Calculated properties

Task: estimate the GGA-PBEsol result for MnZn3 in P4/mmm.
Answer: average volume per atom 13.0 A^3/atom
Measurements on MnZn3 (Pm-3m) find a volume of 14.38 Å³/atom (diffraction).

Q: What does GGA-PBE give for AuS2Sb in R-3m?
A: The average volume per atom is 20.9 A^3/atom.